- Na2Pd3 intermetallic [C2/m]: DFT (PBEsol) mean atomic volume 20.1 Å3/atom
- ScGaAlN3 [I4mm]: r2SCAN meta-GGA mean atomic volume 9.8 Å3/atom
- Ti6ReMoNi4 [I4/mmm]: optB88-vdW mean atomic volume 14.2 Å3/atom
- Cu4BP [P4/mmm]: SevenNet-l3i5 (machine-learned potential) mean atomic volume 11.9 Å3/atom
- VW3 intermetallic [P4/mmm]: r2SCAN meta-GGA mean atomic volume 15.2 Å3/atom
- B2PAs [I-42d]: DFT (PBEsol) mean atomic volume 12.5 Å3/atom
- YLu2F3Br6 [C2/m]: rVV10 mean atomic volume 27.7 Å3/atom
- Ru3ZnAl4 intermetallic [Pmmm]: r2SCAN meta-GGA mean atomic volume 13.5 Å3/atom
- Cs2Ag2ZrS3Se [P1]: r2SCAN meta-GGA mean atomic volume 30.3 Å3/atom
- ZnRhF6 [R-3]: r2SCAN meta-GGA mean atomic volume 12.2 Å3/atom
- CdZn4Se4Te [Imm2], at 2 GPa: r²SCAN+rVV10 mean atomic volume 23.9 Å3/atom
- GdScO2 [R-3m]: SevenNet-l3i5 (machine-learned potential) mean atomic volume 17.8 Å3/atom
- SrAgSi3 [I4mm], -1.2% biaxial strain in the (110) plane: DFT (PBEsol) mean atomic volume 19.0 Å3/atom
- HfNi3Zn4 [I4/mmm]: r2SCAN meta-GGA mean atomic volume 13.4 Å3/atom
- AuAg2In intermetallic [Pmmm]: OFR2 mean atomic volume 17.9 Å3/atom
- YMn2Si2 [Fmmm]: HSE06 hybrid DFT (remark: doubtful) mean atomic volume 17.9 Å3/atom
- Te4Sb3AsCl4 [Cm]: r²SCAN+D3(BJ) mean atomic volume 31.0 Å3/atom
- Ag3PS4 [P-43m], +1.5% biaxial strain in the (111) plane: DFT-LDA mean atomic volume 20.5 Å3/atom [experiment: unstrained Ag3PS4 (Pmn21): volume 21.32 Å³/atom (diffraction)]
- AlBN2 [P3m1], under 2.5 GPa pressure: DFT (PBEsol) mean atomic volume 8.1 Å3/atom
- stannite Cu2HgSnSe4 [I-42m]: HSE06 hybrid DFT mean atomic volume 24.9 Å3/atom [experiment: volume 24.25 Å³/atom (diffraction)]
- InZrCu4 intermetallic [F-43m]: WC mean atomic volume 14.4 Å3/atom
- MgZn2STe2 [Imm2]: DFT-LDA mean atomic volume 26.0 Å3/atom
- YGa [Cmcm]: BEEF-vdW mean atomic volume 24.1 Å3/atom [experiment: volume 23.79 Å³/atom (diffraction)]
- ordered Mg0.25Hg0.75Te [I-42m]: r2SCAN meta-GGA mean atomic volume 35.1 Å3/atom